First-principles data

At the SevenNet-l3i5 (machine-learned potential) level, BP (space group #194) (remark: doubtful: it relaxed to a cell whose proportions differ from the given one's by over 8%) shows a cell volume per atom of 10 Å3/atom. When BP (F-43m) is measured, the volume is 11.68 Å³/atom (diffraction).
According to PET-OMAD-S (machine-learned potential), SnNi2Hf2Ge (space group #115) has a cell volume per atom of 17 Å3/atom.